Simulation summary

1. rhombohedral MnTa2W3 (R-3m, no. 166), in the Ta2V3Mn lattice: WC density of states within about 0.2 eV of the Fermi level 1.212 states/eV per atom
2. tetragonal Al4ScV2 (I4/mmm, no. 139): PBEsol density of states within about 0.2 eV of the Fermi level 0.520 states/eV per atom, shear modulus (Hill average) 88.02 GPa, Young's modulus (Hill average) 213.4 GPa, elastic constant C11 207.3 GPa, elastic constant C12 107.2 GPa, elastic constant C13 57.58 GPa
3. tetragonal AlIr2Mo (P4/mmm, no. 123): r2SCAN density of states within about 0.2 eV of the Fermi level 0.271 states/eV per atom, mean Fermi velocity 7.562 10⁵ m/s, shear modulus (Hill average) 172.8 GPa, Young's modulus (Hill average) 432.7 GPa, elastic constant C11 563.6 GPa, elastic constant C12 119.8 GPa
4. cubic Ru2Ti (Fd-3m, no. 227): LDA (VWN) density of states within about 0.2 eV of the Fermi level 1.235 states/eV per atom
5. tetragonal P2Si2TaTi (P4mm, no. 99): BEEF-vdW density of states within about 0.2 eV of the Fermi level 0.248 states/eV per atom
6. trigonal AlAs2B3P2 (P3m1, no. 156), ε_biax = +2% in the (0001) plane, all other strains zero: r2SCAN density of states within about 0.2 eV of the Fermi level 0.067 states/eV per atom, energy relative to the unstrained cell 9.906 meV/atom, mean in-plane stress, positive in tension 5.324 GPa
7. tetragonal As4Cd2PbSn (I-42m, no. 121): BEEF-vdW density of states within about 0.2 eV of the Fermi level 0.171 states/eV per atom
8. hexagonal CoGe (P6/mmm, no. 191): r2SCAN+rVV10 density of states within about 0.2 eV of the Fermi level 0.368 states/eV per atom
9. tetragonal AlBaSc (P4/nmm, no. 129), in the BaScSn lattice: revTPSS density of states within about 0.2 eV of the Fermi level 0.708 states/eV per atom
10. cubic Al3Si (Pm-3m, no. 221): LDA (remark: doubtful) density of states within about 0.2 eV of the Fermi level 0.424 states/eV per atom, mean Fermi velocity 10.16 10⁵ m/s
11. hexagonal C2GaSbSc4 (P-6m2, no. 187), in the Sc4SnC2Sb lattice: HSE06 density of states within about 0.2 eV of the Fermi level 0.197 states/eV per atom
12. tetragonal CaMgN2Rh2 (P4/mmm, no. 123): HSE12s density of states within about 0.2 eV of the Fermi level 0.330 states/eV per atom, shear modulus (Hill average) 41.30 GPa, Young's modulus (Hill average) 111.4 GPa, elastic constant C11 152.3 GPa, elastic constant C12 28.68 GPa, elastic constant C13 76.55 GPa
13. ScInAuAl (Pmmm), on the lattice of ScInGaAl: HSE06 density of states within about 0.2 eV of the Fermi level 0.345 states/eV per atom
14. rhombohedral Br2Lu2Pb (R-3m, no. 166), in the Lu2PbCl2 lattice: HSE06+D3(BJ) density of states within about 0.2 eV of the Fermi level 0.084 states/eV per atom
15. cubic La3MgO (Pm-3m, no. 221): HSE12s (remark: doubtful) density of states within about 0.2 eV of the Fermi level 0.644 states/eV per atom
16. rhombohedral ordered NiSe0.25Te0.75 (R3m, no. 160): TASK density of states within about 0.2 eV of the Fermi level 0.859 states/eV per atom
17. Nb3Al2 (P4/mbm): optB88-vdW density of states within about 0.2 eV of the Fermi level 0.413 states/eV per atom
18. TiTa3C2 (P3m1): WC density of states within about 0.2 eV of the Fermi level 0.598 states/eV per atom
19. tetragonal GaRu2W (P4/mmm, no. 123): vdW-DF3-opt1 density of states within about 0.2 eV of the Fermi level 0.612 states/eV per atom, mean Fermi velocity 4.856 10⁵ m/s
20. rhombohedral Ti2W3 (R-3m, no. 166), +2% (0001) biaxial strain: r2SCAN+rVV10 density of states within about 0.2 eV of the Fermi level 1.117 states/eV per atom
21. hexagonal AgP2Sr2Zn (P-6m2, no. 187): r2SCAN-L density of states within about 0.2 eV of the Fermi level 0.572 states/eV per atom
22. trigonal AsP (P-3m1, no. 164): HSE06+D3(BJ) density of states within about 0.2 eV of the Fermi level 0.113 states/eV per atom
23. hexagonal AlGeLa (P-6m2, no. 187): WC density of states within about 0.2 eV of the Fermi level 0.214 states/eV per atom, mean Fermi velocity 3.728 10⁵ m/s
24. orthorhombic ScV5 (Cmmm, no. 65): HSE03+SOC density of states within about 0.2 eV of the Fermi level 1.132 states/eV per atom
25. HfPt2Se4Te2 (P-3m1): mTASK (remark: doubtful) density of states within about 0.2 eV of the Fermi level 0.172 states/eV per atom
26. orthorhombic ordered Ta0.5Nb0.5VN2 (Pmm2, no. 25): PBEsol density of states within about 0.2 eV of the Fermi level 0.132 states/eV per atom, shear modulus (Hill average) 243.2 GPa, Young's modulus (Hill average) 591.9 GPa, Poisson's ratio (Hill average) 0.217, longitudinal speed of sound in a polycrystal 8.478 km/s, transverse speed of sound in a polycrystal 5.099 km/s
27. TaCo2Al (Fm-3m), -1.5% uniaxial strain along [110]: PBEsol+SOC density of states within about 0.2 eV of the Fermi level 0.487 states/eV per atom, largest spin moment on one atom 0.957 μB, largest orbital moment on one atom, in size 0.053 μB [measured: unstrained TaCo2Al (Fm-3m): ordered moment 0.75 μB (for Co)]
28. Li3Ga (Fm-3m): HSE06 density of states within about 0.2 eV of the Fermi level 0.341 states/eV per atom, mean Fermi velocity 9.467 10⁵ m/s
29. hexagonal Cu2LaNi3 (P6/mmm, no. 191): r2SCAN density of states within about 0.2 eV of the Fermi level 0.550 states/eV per atom, Drude plasma energy (mean over directions) 3.765 eV, Drude plasma energy (in the basal plane) 3.166 eV, Drude plasma energy (along c) 4.742 eV, resistivity times mean free path, ρλ (mean over directions) 13.90 10⁻¹⁶ Ω m², resistivity times mean free path, ρλ (in the basal plane) 16.81 10⁻¹⁶ Ω m²
30. tetragonal CaLa2NPt (P4/mmm, no. 123): revTPSS density of states within about 0.2 eV of the Fermi level 0.879 states/eV per atom
31. HfMo2O (Cmmm): HSE06 density of states within about 0.2 eV of the Fermi level 0.488 states/eV per atom, mean Fermi velocity 4.861 10⁵ m/s
32. AgPt (P4/nmm), on the lattice of RuPt: WC density of states within about 0.2 eV of the Fermi level 0.773 states/eV per atom, mean Fermi velocity 4.563 10⁵ m/s